Simulation summary

| formula | symmetry | system | method | remark | result | experiment |
|---|---|---|---|---|---|---|
| FeGa3 | P4_2/mnm | - | B3LYP | - | lattice constant a 6.268 Å; lattice constant c 6.615 Å | a = 6.266, c = 6.559 Å (Guinier X-ray powder diffraction) |
| CaTaO2N | Pmc2_1 | on the r2SCAN structure | mBJ | - | calculated band gap 2.58 eV | CaTaO2N (perovskite, Pnma): band gap = 2.4 eV |
| Mn3Ta2O8 | I4_1/a | - | PBE+U | in its own antiferromagnetic order | net moment 0.00 μB per atom | - |
| hcp Ho | P6_3/mmc | - | vdW-DF3-opt2 | 4f moments left out | net moment 0.00 μB per atom | saturation moment per atom = 10.34 μB (hcp, 0 K) |
| paraelectric SbSI | Pnma | - | r²SCAN+rVV10, corrected for spin-orbit coupling | - | calculated band gap 1.66 eV | optical gap = 1.95 eV (paraelectric, 300 K, optical absorption edge) |
| LiNO3 | R-3c | - | PET-OMat (a learned potential that was trained on PBE), at its own relaxed structure and not DFT's | - | energy of formation -0.97 eV per atom | formation enthalpy = -482.9 kJ/mol (298.15 K, National Bureau of Standards evaluation of thermochemical measurements) |
| CuAl2-type Zr2Ni | - | - | revPBE+D3 | - | isotropic shear modulus 26.8 GPa; isotropic Young's modulus 75.1 GPa; isotropic Poisson's ratio 0.404; elastic constant C11 181 GPa; elastic constant C12 131 GPa; elastic constant C13 93.0 GPa | C11 = 154.77 GPa (single crystal, 293 K), C12 = 128.2 GPa (single crystal, 293 K), C13 = 85.7 GPa (single crystal, 293 K); Zr2Ni (I4/mcm): Young's modulus = 76.82 GPa (polycrystal, film, nanoindentation) |
| ZrCl3 | P6_3/mcm | - | DFT (PBEsol) | - | spin moment of Zr 0.00 μB | - |